Calculations on a neutral vacancy on the gallium sublattice ($\mathrm{V_{Ga}}$) (5-fold site) in monoclinic Sc$_3$In$_3$Ga$_2$N$_8$ in Cm, No. 8 (supercell size: 48 atoms, reference: pure elements) with DFT-PBEsol (remark: doubtful) yield an E$_{form}$ of 4.22 eV.
Calculations on trigonal YCuS$_2$ in P3m1, No. 156 with vdW-DF-cx yield an electron effective mass of 0.71 m0.
In the lab, Nb2O5 (P2/m) shows a shear modulus of 58.5 GPa (polycrystal, 295 K, sonic resonance). In the lab, Nb2O5 (phase not stated) shows a Young's modulus of 150 GPa (ceramic, 293 K, hot pressed, approximate value). Calculations on monoclinic Nb$_2$O$_5$ (niobium pentoxide) in C2/m, No. 12 with AM05 (remark: doubtful: a label or description may not fit the structure that was computed) yield a G$_{VRH}$ of 26.33 GPa and an isotropic Young's modulus in the Voigt–Reuss–Hill (VRH) scheme of 70.13 GPa.
With DFT-PBEsol, we obtain for silicon-site chlorine ($\mathrm{Cl_{Si}}$) (site 1 of 3) in orthorhombic barium disilicide (3.12% Cl substitution) a M$_{tot}$ per cell of 1 Bohr magnetons and a maximum local spin moment of 0.084 Bohr magnetons.
Calculations on tetragonal AuZn$_4$Ga in P4/mmm, No. 123 with PET-OMat-S (machine-learned potential) yield a G$_{VRH}$ of 18.25 GPa, an isotropic Young's modulus in the Voigt–Reuss–Hill (VRH) scheme of 50.79 GPa, an elastic constant C$_{11}$ of 80.75 GPa, an elastic constant C$_{12}$ of 77.13 GPa, an elastic constant C$_{13}$ of 49.44 GPa and an elastic constant C$_{33}$ of 221.1 GPa.
With DFT-PBEsol, we obtain for orthorhombic LaGd$_2$Al$_3$F$_{18}$ in Immm, No. 71 a total magnetic moment per atom of 0.58 μB/atom.
Calculations on tetragonal ZrTi$_3$N$_4$H$_4$ in I4mm, No. 107 with DFT-r2SCAN (remark: doubtful: the cell and its end members may not have kept one structure) yield a ΔE$_{mix}$ vs. P4/nmm ZrNH and P4/nmm TiNH of 15.44 meV/atom.
With HISS, we obtain for the (11$\bar{2}$0) facet of rhombohedral ZnInPS in R3m, No. 160 (film thickness 16.0 Å) a theoretical E$_{gap}$ of 2.51 eV.
With DFT-r2SCAN, we obtain for tetragonal Sc$_2$ZrAlC in P4/mmm, No. 123 a bulk modulus of 118 GPa.
Calculations on the (110) facet of orthorhombic Sc$_2$Ag$_2$Al in Cmmm, No. 65 (film thickness 8.4 Å) with PET-OMAD-S (machine-learned potential) yield a surface formation energy of 1.57 J/m2.
With DFT-HSE06, we obtain for a neutral vacancy on the gallium sublattice ($\mathrm{V_{Ga}}$) in tetragonal CaIn$_6$Ga in P4/mmm, No. 123 (32-atom supercell) an electronic density of states near the Fermi level (within about 0.4 eV) of 0.411 states/eV per atom.
With DFT-PBEsol, we obtain for tetragonal ordered Ta$_{0.8}$Nb$_{0.2}$ in I4/m, No. 87 a bulk modulus of 203 GPa.